When InBP$_2$(11-20) surface [R3m] (5.5 Å thick film) is calculated with revPBE+D3(BJ) (remark: doubtful: it includes the strain energy of another functional's geometry), the γ$_{surf}$ is 0.4 J/m^2.

We ran LDA on CrMo$_2$WN$_4$ [P-3m1] and found that its average volume per atom is 9 A^3/atom.

We ran LDA on a neutral Mn antisite on the Sb site in MnSbSe$_2$I [C2/m] (30-atom supercell) and found that its total magnetic moment per cell is 34 μB and its largest local magnetic moment (spin contribution) is 4.738 μB.

In experiments on MnAuSb (F-43m), a = 6.377 Å (C1_b half-Heusler, 298 K). When MnAuSb [F-43m] is calculated with PBEsol (remark: not the ground state), the cell length a is 6.340 Å.

When the (110) surface of chalcopyrite CdSnAs2 [I-42d] (4.3 Å film) is calculated with r2SCAN, the ionization energy is 5.5 eV.

As measured, SnO2 (rutile, P42/mnm) has an ionisation energy of 8.5 eV. We ran PBE on rutile tin dioxide(100) surface [P4$_2$/mnm] (12.1 Å thick film) and found that its ionization energy is 8.0 eV.

We ran PET-MAD-S 1.6 (machine-learned potential) on the neutral vacancy (site 1 of 4) in Si (silicon) [P-1] (vs. pure elements, 32 atoms/cell) and found that its defect formation energy is 3.5 eV.

We ran PBEsol on NbTaC$_2$(11-20) surface [P-6m2] (9.1 Å thick film) and found that its work function φ is 4.0 eV.

When Co$_3$FeSi$_4$ [R3] is calculated with PBEsol, the cell length a is 6.222 Å, the cell length c is 7.600 Å, the density is 6.745 g/cm^3, the mean distance to the closest neighbouring atom is 2.286 Å and the avg. distance from Fe to its 13 NNs is 2.517 Å.

We ran PBE on Li$_4$NF(001) surface [I4$_1$/a] (4.9 Å thick film) and found that its calculated band gap E$_g$ is 0.8 eV.

As measured, undoped La4Se3O4 (Amm2) has a band gap of 1.89 eV (diffuse reflectance). We ran optB86b-vdW on a neutral vacant Se site (5-fold site) in La$_4$Se$_3$O$_4$ [Amm2] (33-atom supercell) and found that its calculated widest gap in the density of states around E$_F$ is 1.115 eV and its calculated ε(lowest unoccupied) − ε(highest occupied) is 1.115 eV.

We ran PBEsol on Zn$_2$MnCa(100) surface [P4/nmm] (4.0 Å thick film) and found that its net magnetization is 0.8 μB/atom.